DFT results

platinum silicide Pt₂Si [P6̄2m, hexagonal], +3.6% [0001] uniaxial strain | r2SCAN+rVV10 | V/N 14.7 Å3/atom [lab value: unstrained Pt2Si (I4/mmm): volume 15.49 Å³/atom (diffraction)]
HT-CoLiO₂, +0.5% [0001] uniaxial strain | vdW-DF-cx | V/N 8.1 Å3/atom [lab value: unstrained CoLiO2 (R-3m): volume 8.06 Å³/atom (diffraction)]
Ni₂GaBi intermetallic [Pmn2₁, orthorhombic], biaxially strained by +1.6% in the (001) plane, cell otherwise fixed | MACE-MPA-0 (machine-learned potential) | strain energy E_s 4.720 meV per atom | ⟨σ_∥⟩ (tension positive) 2.813 GPa
GeSiN2O [P1], P1 order with 64% unlike pairs | r2SCAN+D3(BJ) (remark: doubtful: it includes the strain energy of another functional's geometry) | E_f -1.31 eV per atom
spinel Mg₂SiO₄, -1.6% [110] uniaxial strain | rigid-ion Morse (force field) | V/N 9.6 Å3/atom [lab value: unstrained Mg2SiO4 (Fd-3m): volume 9.36 Å³/atom (diffraction)]
tungsten selenide WSe₃ [P4/mbm, tetragonal], ε_biax = +0.75% in the (001) plane | HSE06@PBE | calculated min. direct gap 1.213 eV
SnF2 [P41212], started as P212121 | PBE (remark: doubtful) | mean NN distance 2.136 angstrom | unit-cell edge length c 8.460 angstrom | closest interatomic contact involving tin 2.136 angstrom
ZrCl3 [P63/mcm], +1.6% biaxial strain in the (0001) plane | LDA (VWN) (remark: doubtful: the k-points may have missed a band edge, or a crossing of bands) | density of states within about 0.2 eV of the Fermi energy 0.359 states/eV per atom
aluminum gallium nitride AlGa₂N₃ [Imm2, orthorhombic] | r2SCAN (remark: doubtful: it includes the strain energy of another functional's geometry) | energy difference ΔE with respect to the Cc ordered configuration 0.381 meV per atom
bismuth antimonide BiSb [P6₃mc, hexagonal] | PET-OMat-S (machine-learned potential) | E_f 0.13 eV per atom
Sc3GaN4 [P3m1], on the lattice of In3GaN4 | PBEsol | calculated min. direct gap 2.201 eV
molybdenum rhenium sulfide MoReS₄, isolated sheet, +1.6% in-plane biaxial strain | PBE (remark: doubtful: the average over energy may be far from the value at the Fermi level itself, and can even change the other way) | density of states within about 0.2 eV of the Fermi energy 0.589 states/eV per atom
ordered Hf₀.₂₅Zr₀.₇₅Se₂ [P3̄m1, trigonal], ε_biax = +1.6% in the (0001) plane | PBE+D3(BJ) | lowest Γ-point phonon frequency excluding acoustic modes (imaginary reported as negative) 57.55 1/cm
ordered HfS₁.₅Se₀.₅ [P3m1, trigonal] | HSEsol | calculated min. direct gap 2.120 eV
Mg3Al2N4 [C2/c], +2.4% uniaxial strain along [100], other dimensions held | PBEsol | strain energy E_s 2.985 meV per atom | uniaxial stress σ (positive in tension) 3.681 GPa
3C-SiC [F4̄3m, cubic], ε_biax = +0.5% in the (001) plane | GW (G0W0@PBE) | calculated band gap 2.14 eV [lab value: unstrained SiC (3C, F-43m): band gap 2.4 eV (300 K)]
niobium iron cobalt silicide NbFeCoSi [F4̄3m, cubic] | PBEsol | cell parameter a 5.801 angstrom | density 8.024 g cm⁻³ | mean NN distance 2.512 angstrom | shortest Fe–neighbor distance in the first coordination shell 2.512 angstrom | longest Fe–X distance (X = first-shell neighbor) 2.512 angstrom
ordered Hg₀.₇₅Zn₀.₂₅S₀.₂₅Se₀.₇₅ [R3m, rhombohedral], in the Cd₃ZnSSe₃ lattice | PBE | mean NN distance 2.496 angstrom | ⟨d⟩ from the Hg site to its 4 NNs 2.657 angstrom
FeCo₆Ni₅ intermetallic [P3m1, trigonal] | LDA | density of states within about 0.4 eV of the Fermi energy 1.156 states/eV per atom | spin polarization near E_F -51.69 % | maximum atom-resolved spin moment 2.426 μ_B
potassium lutetium sulfide KLuS₂ [R3̄m, rhombohedral], ε_biax = -3% in the (101̄0) plane | PBEsol (remark: without LO-TO splitting) | highest optical phonon frequency at Γ 291 1/cm [lab value: unstrained KLuS2 (R-3m): highest zone-centre phonon 287 cm⁻¹ (single crystal, 300 K, Raman)]
Sr2ScBiO6 [P4/mmm] | PBEsol | density 6.210 g cm⁻³ | mean NN distance 2.187 angstrom | cell parameter a 4.132 angstrom | unit-cell edge length c 8.227 angstrom | ⟨d⟩ from the Bi site to its 6 NNs 2.054 angstrom
Ba2FeTaO6 [P4/mmm] | LDA | C13 98.27 GPa | C33 146.8 GPa | C44 110.0 GPa | maximum atom-resolved spin moment 2.728 μ_B
LiAuClI [Pmm2] | LDA | calculated band gap 1.07 eV
Co₂W₂CS [Pmn2₁, orthorhombic] | PBE | longest Co–X distance (X = first-shell neighbor) 2.083 angstrom